Computed values

Formula & Symmetry & Case & experimental value & Functional & Result \\
\hline
CuZn4O5 & I-4 & temperature: 300 & - & Boltzmann equation in PET-MAD, on a structure that the potential relaxed and DFT didn't & relative coherence contribution to the lattice thermal conductivity at 300 K (BTE, machine-learned potential) 5.00 %; MLIP-BTE ratio of four-phonon to total scattering for heat-conducting modes at T = 300 K 16.0 %; phonon mean-free-path at a normalised accumulated thermal conductivity of 0.5 at 300 K (Peierls–Boltzmann equation, ML interatomic potential) 24.6 nm; lattice contribution to the a-axis thermal conductivity at 300 K (MLFF + BTE) 7.32 W m⁻¹ K⁻¹; phononic thermal conductivity κ$_{ph}$ parallel to the crystallographic b axis at 300 K from the BTE with a machine learning potential (MLP) 7.32 W m⁻¹ K⁻¹; MLIP-based BTE lattice thermal conductivity along c at 300 K 6.87 W m⁻¹ K⁻¹ \\
LaHTe & P$\bar{6}$m2 & - & - & DFT (r2SCAN) & volumetric mass density 6.41 g cm⁻³; formation energy with respect to competing phases -101 meV/atom; atomisation energy per atom 4.33 eV/atom \\
CuMnF$_{6}$ & P$\bar{1}$ & temperature: 300 & - & Boltzmann equation in the hybrid HSE06 & HSE06 average phonon linewidth-to-frequency ratio at 300 K 3.6 %; coherence (tunnelling) conductivity normalised to total κ$_{L}$ at 300 K (HSE06 + BTE) 10.21 % \\
NaSrMg & Imma & - & - & DFT (r2SCAN) & volumetric mass density 2.06 g cm⁻³; formation energy with respect to competing phases 66 meV/atom; atomisation energy per atom 1.52 eV/atom; DOS(E$_{F}$) 0.69 per eV per atom \\
YScO3 & Ibca & - & YScO3 (cubic sesquioxide, Ia-3): thermal conductivity 4.1 W/(m K) (single crystal, undoped) & Boltzmann equation in r²SCAN & coherence fraction κ$_{C}$/(κ$_{P}$ + κ$_{C}$) at 300 K from r2SCAN BTE calculations 10.00 %; κ$_{L}$ anisotropy (max/min) at 300 K from the r²SCAN phonon BTE 1.11; smallest eigenvalue of the κ$_{L}$ tensor at 300 K (r2SCAN-BTE) 6.92 W m⁻¹ K⁻¹; mean phonon Γ/ω at 300 K (r2SCAN BTE) 1.90 %; Tr(κ$_{L}$)/3 at 300 K from DFT (r2SCAN) and the Boltzmann transport equation 7.44 W m⁻¹ K⁻¹; mean phonon thermal conductivity κ$_{ph}$ at 300 K and 20 nm grain size calculated with the r2SCAN functional 2.9 W m⁻¹ K⁻¹ \\
Ca4ZrN3 & R-3m & - & - & r²SCAN, from the optical spectrum & intraband plasma frequency 3.08 eV \\
lutetium nickelate (LuNiO$_{3}$) & Pnma & - & LuNiO3 (P21/c): volume 10.31 Å³/atom (diffraction) & DFT (r2SCAN) & average volume per atom 10.2 Å³/atom \\
Ga$_{3}$OCl$_{5}$ & P$\bar{1}$ & (1$\bar{2}$0) surface plane & - & r²SCAN+rVV10 & specific surface energy 0.18 J/m² \\
Y4PtAu3Sn4 & P-43m & - & - & DFT (r2SCAN) & intrinsic resistivity at 300 K 26.9 μΩ cm \\
Ba6PdTi2O11 & Immm & gap: HSE06, wavelength: 589, thickness: 500 & - & r²SCAN with independent particles and HSE06's gap, at 589 nm & real part of the refractive index at 589 nm (provided the direct gap exceeds the photon energy) 2.20; double refraction at 589 nm (if that is longer than the direct-gap wavelength) 0.118 \\
3C-carborundum & F$\bar{4}$3m & carriers: holes, per-atom: 0.1 & SiC (3C, F-43m): superconducting temperature 1.4 K (heavily boron-doped bulk, effective B concentration above 1e21 cm-3, approximate) & DFT (r2SCAN) & r2SCAN superconducting transition temperature at a doping of 0.1 holes per atom 1.7 K; T$_{c}$ (anisotropic, r2SCAN, 0.1 holes/atom) 1.7 K; EPC constant λ at a p-type doping level of 0.1 holes/atom (r2SCAN) 0.38; Allen–Dynes log-average phonon frequency (0.1 holes/atom, r2SCAN) 58.7 meV \\
Ti$_{3}$MoC$_{3}$ & Cmcm & - & - & isotropic Eliashberg theory in r²SCAN & isotropic Eliashberg T$_{c}$ 0.2 K \\